orthorhombic CoCaB₄ (space group Pbam) / r²SCAN / theoretical band gap 0.00 eV
monoclinic Pd₆Ni₂W (space group C2/m) / r²SCAN / theoretical band gap 0.00 eV
monoclinic RbN₂H₆I (space group C2/c) / HSE06 / theoretical band gap 4.77 eV
Tl3GeTe3 (space group P-1) / HSE06 / theoretical band gap 1.02 eV
monoclinic NbLiK₂O₄ (space group C2/m) / HSE06 / theoretical band gap 5.80 eV
tetragonal MgLi₆O₄ (space group P4₂/nmc) / HSE06 / theoretical band gap 6.32 eV
monoclinic PrLaCs₂S₄ (space group P2/m) / HSE06 (remark: 4f levels left out) / theoretical band gap 3.15 eV
RbSb(PO4)2 (space group P-3) / HSE06 / theoretical band gap 5.24 eV
C15H9NO2 (space group P-1) / HSE06 / theoretical band gap 1.63 eV
orthorhombic YAsS (space group Pnma) / HSE06 / theoretical band gap 0.00 eV
FeLiSi₂O₆ clinopyroxene (space group P2₁/c) / HSE06 / theoretical band gap 4.06 eV
orthorhombic Sn₂SbSe₄ (space group Fdd2) / HSE06 / theoretical band gap 0.00 eV
tetragonal PaCe₂O₄Se (space group P4/mmm) / HSE06 / theoretical band gap 0.76 eV
triclinic BaN₂H₆Se₂ (space group P1̄) / HSE06 / theoretical band gap 2.42 eV
tetragonal CoLaP₂ (space group P4/nmm) / HSE06 / theoretical band gap 0.00 eV
monoclinic Zr₂MgF₁₀ (space group C2/c) / HSE06 / theoretical band gap 8.24 eV
monoclinic TcPuF₇ (space group P2₁) / HSE06 / theoretical band gap 2.23 eV
CuPdP2O7 (space group C2/c) / HSE06 / theoretical band gap 3.16 eV
monoclinic C₁₃H₁₅CuN₃O₅ (space group Pc) / HSE06 / theoretical band gap 3.96 eV
L12 AgPd₃ / r²SCAN / theoretical band gap 0.00 eV
RbLa9Ir4O24 (space group I4/m) / r²SCAN / theoretical band gap 0.11 eV
lacunar spinel GaV4Se8 (space group F-43m) / HSE06 / theoretical band gap 0.41 eV; vs experimental value: band gap 0.17 eV (cubic lacunar spinel, single crystal, 300 K, infrared reflectivity)
monoclinic MoVCaO₆ (space group Cc) / HSE06 / theoretical band gap 2.63 eV
trigonal PaZn₂Cs₃O₆ (space group P3̄m1) / r²SCAN / theoretical band gap 2.64 eV